Simulation summary

DFT (PBEsol) run on NbCo2Ga [P4/mmm] finished: V/N = 12.5 Å^3/atom; vs observed: NbCo2Ga (Fm-3m): volume 13.17 Å³/atom (diffraction)
DFT (PBEsol) run on cubic GaP finished: V/N = 20.1 Å^3/atom; vs observed: volume 20.24 Å³/atom (diffraction)
PET-MAD-S 1.6 (machine-learned potential) run on NbC2 [P6/mmm, #191] (remark: doubtful: it relaxed to a cell whose proportions differ from the given one's by over 8%) finished: V/N = 8.6 Å^3/atom
PET-OMAD-S (machine-learned potential) run on GaAlN2 [R-3m, #166] finished: V/N = 8.9 Å^3/atom
SevenNet-0 (machine-learned potential) run on Ag [Fm-3m] finished: V/N = 18.1 Å^3/atom; vs observed: volume 17.05 Å³/atom (293 K, diffraction)
DFT (PBEsol) run on CV2 [P-3m1, #164] finished: V/N = 10.6 Å^3/atom; vs observed: CV2 (Pbcn): volume 10.99 Å³/atom (diffraction)
PET-OMAD-S (machine-learned potential) run on hcp Lu finished: V/N = 27.0 Å^3/atom; vs observed: volume 29.69 Å³/atom (diffraction)
DFT (PBE) run on BeZnS2 [P3m1, #156], biaxially strained by +3% in the (0001) plane finished: V/N = 18.1 Å^3/atom